DFT results

Compound & Space group & System & Theory & Remark & Result & experiment \\
\hline
CsOsNO3 & Pnma, #62 & fluorine-on-oxygen substitution (F(O)) (3-fold site), 1-in-12 replacement & DFT (PBEsol) & - & net spin moment of the cell 1 μB; largest spin moment on one atom 0.291 μB & - \\
TaMo & P4/nmm, #129 & - & vdW-DF3-opt1 & - & density of states within about 0.2 eV of the Fermi level 0.658 states/eV per atom & - \\
chalcopyrite AgInSe2 & I-42d & Ir substituting for In, 1 in 10 & r2SCAN meta-GGA & - & lattice constant a 6.159 Å; lattice constant c 11.66 Å; mean distance from the doped site to its 4 nearest neighbours 2.392 Å; change in volume per atom -1.552 % & - \\
Sr2PdAg(110) surface & Fm-3m, #225 & 13.2 Å thin film & rev-vdW-DF2 & doubtful: it includes the strain energy of another functional's geometry & surface energy 0.66 J/m² & - \\
HfTa3C2As2 & P3m1 & neutral C vacancy (next to 6 Ta), 32-atom cell, from the pure elements & DFT (PBEsol) & - & formation energy 2.17 eV & - \\
Sc8Ta & I4/mmm, #139 & neutral native scandium interstitial (Sc(i)), 27-atom supercell & r2SCAN+SOC & - & density of states within about 0.4 eV of the Fermi level 1.284 states/eV per atom & - \\
ordered Cs0.25Rb0.75ScS2 & R3m, #160 & - & DFT (PBEsol) & - & formation energy -1.77 eV per atom & - \\
tetragonal YC2 & I4/mmm & - & r2SCAN meta-GGA & - & lattice constant a 3.676 Å; lattice constant c 6.185 Å; density 4.488 g/cm³; mean distance to the nearest neighbour 1.677 Å; shortest distance between two atoms 1.293 Å & a = 3.664, c = 6.169 Å (diffraction), density 4.53 g/cm³ (tetragonal, theoretical) \\
ordered In0.2Ga0.8P0.2Sb0.8 & R3m, #160 & neutral indium on the antimony site (In(Sb)) (site 2 of 4), 30-atom supercell & DFT (PBEsol) & doubtful: it relaxed to a cell whose proportions differ from the given one's by over 8% & density of states within about 0.4 eV of the Fermi level 0.216 states/eV per atom & - \\
Y5Rh2Pt & Fmmm, #69 & - & rev-vdW-DF2 & - & density of states within about 0.4 eV of the Fermi level 0.858 states/eV per atom & - \\
AuCrTe2 & R-3m, #166 & - & PBEsol+SOC & - & net magnetic moment 0.76 μB per atom & - \\
RuGeSi & P4/nmm & - & rev-vdW-DF2 & doubtful: it includes the strain energy of another functional's geometry & formation energy -0.26 eV per atom & - \\
LaZnGa3 & P-1 & neutral La-on-Zn antisite, 30-atom cell, from the pure elements & r2SCAN meta-GGA & - & formation energy 0.15 eV & - \\
InTiO2 & C2/m, #12 & - & HSE06 hybrid DFT & - & volume 14.2 Å³ per atom & - \\
Hf5CN4 & I4/mmm & - & N12 & doubtful: it includes the strain energy of another functional's geometry & formation energy -1.57 eV per atom & - \\
Sc3S4 & I4/mmm, #139 & - & HSE06 hybrid DFT & - & density of states within about 0.4 eV of the Fermi level 0.242 states/eV per atom & - \\
ordered Hf0.8Zr0.2Se2 & C2/m, #12 & - & r2SCAN+D3(BJ) & doubtful & mean electron effective mass 0.50 electron masses & - \\
HfAg3 & P4/nmm, #129 & neutral vacancy on the silver sublattice (V(Ag)) (site 2 of 3), 32-atom supercell, Hf-rich conditions & DFT (PBEsol) & - & formation energy 0.70 eV & - \\
CoNi2Sn4(001) surface & C2/m, #12 & 10.0 Å thin film & GAM & - & density of states within about 0.2 eV of the Fermi level 0.569 states/eV per atom & - \\
HfSnS4 & C2/m, #12 & - & DFT-LDA & - & computed gap between filled and empty levels 0.083 eV & - \\
In2MnMoO6 & R3, #146 & - & r2SCAN meta-GGA & - & net magnetic moment 0.70 μB per atom & - \\
Mg4LaCu & P-62m & neutral Mg-on-La antisite, 54-atom cell & HSE06 hybrid DFT & - & density of states within about 0.4 eV of the Fermi level 0.489 states/eV per atom & - \\
LaScZn2(110) surface & P4/mmm, #123 & 9.7 Å thin film & HSE12s & doubtful: it includes the strain energy of another functional's geometry & surface energy 1.01 J/m² & - \\
Ca5LaN4(100) surface & C2/m, #12 & 22.7 Å thin film & HSE06 hybrid DFT & doubtful: it includes the strain energy of another functional's geometry & surface energy 0.59 J/m² & - \\